First-principles data

| Formula | Space group | Case | lab value | Functional | Result |
|---|---|---|---|---|---|
| manganese aluminate spinel | - | - | bulk modulus 200 GPa (single crystal, Brillouin scattering) | r²SCAN+U | bulk modulus 199 GPa |
| MgFeGaTe<sub>4</sub> | Pm | - | - | r2SCAN | density 4.80 g/cm³; energy above competing phases 103 meV/atom; cohesive energy 3.00 eV/atom |
| AgSe<sub>2</sub>O<sub>5</sub> | C2/c | - | - | the learned potential PET-MAD, at its own relaxed structure and not DFT's | volume in a learned potential, at its own relaxed structure 17.30 Å³ per atom; formation energy in a learned potential, at its own relaxed structures -0.572 eV per atom; energy above rivals in a learned potential, at its own relaxed structures 58 meV per atom |
| potassium nickel phosphate (KNiPO<sub>4</sub>) | Pna2<sub>1</sub> | - | - | r²SCAN+U | largest atomic moment 1.66 μB; magnetisation 0.00 T; lead of parallel spins over the best other order -3 meV per magnetic atom |
| NaFeRhO4 | Pc | - | - | r²SCAN+U | largest atomic moment 3.91 μB; magnetisation 0.00 T; lead of parallel spins over the best other order -20.2 meV per magnetic atom |
| beryllium diboride (BeB<sub>2</sub>) | R3m | - | BeB2 (phase not stated): formation enthalpy -15.5 kcal/mol (298 K) | PBE | formation energy -0.02 eV per atom |
| LaY<sub>3</sub>P<sub>4</sub> | Cmmm | - | - | r²SCAN+rVV10 | calculated band gap 0.00 eV |
| Rb<sub>2</sub>ScBr<sub>3</sub>Cl<sub>2</sub> | P2<sub>1</sub> | non-spin-polarized | - | PBE | density 2.78 g/cm³; cohesive energy 3.47 eV/atom |
| cesium bromide (CsBr) | Cmcm | - | CsBr (Pm-3m): cohesive energy 3.05 eV per atom (from formation heats); CsBr (phase not stated): density 4.44 g/cm³ (cubic) | PBE | density 3.83 g/cm³; energy above competing phases 37 meV/atom; cohesive energy 2.82 eV/atom |
| AlBi3TeCl4 | R-3m | - | - | r²SCAN+rVV10 | magnetic moment 0.00 μB per atom |
| NaGdCu<sub>6</sub>O<sub>8</sub> | Pm-3 | - | - | r2SCAN | volume 10.7 Å³ per atom |
| KCu<sub>2</sub>F<sub>6</sub> | Ima2 | - | - | a test of r²SCAN's magnetic order (no splitting calculated) | mean altermagnetic splitting in HSE06 0.000 eV |
| LaVOTe<sub>2</sub> | C2/m | - | - | r2SCAN | volume 23.1 Å³ per atom |
| AuTeCl | P-3 | - | - | HSE06 | calculated least direct gap 1.56 eV |
| RuNb<sub>3</sub>S<sub>6</sub> | P6<sub>3</sub>22 | - | - | LDA | density 5.82 g/cm³; states at Fermi level 0.49 per eV per atom |
| trititanium pentoxide (Ti<sub>3</sub>O<sub>5</sub>) | C2/m | - | - | r2SCAN | magnetic moment 0.00 μB per atom |
| Ag<sub>2</sub>AcBS<sub>4</sub> | I-42m | - | - | r2SCAN | magnetic moment 0.00 μB per atom |
| CsLuCd<sub>3</sub>Te<sub>5</sub> | P3m1 | - | - | r2SCAN | formation energy -0.95 eV per atom |
| SrIn<sub>2</sub>As<sub>2</sub> | P6<sub>3</sub>/mmc | - | - | r²SCAN+rVV10 | volume 28.1 Å³ per atom |
| RbAlF3 | Fm-3m | - | - | HSE06 | calculated least direct gap 4.85 eV |
| Mg<sub>3</sub>NiO<sub>4</sub> | Pm-3m | - | - | r²SCAN+U | density 4.38 g/cm³; energy above competing phases -12 meV/atom |
| Na<sub>2</sub>GaH<sub>5</sub> | I-42d | - | - | r2SCAN | bulk modulus 14 GPa |
| CaScSiB<sub>7</sub> | Pmc2<sub>1</sub> | - | - | r2SCAN | magnetic moment 0.00 μB per atom |
| lithium antimonate (LiSbO<sub>3</sub>) | C2/c | - | - | HSE06 | calculated band gap 4.66 eV |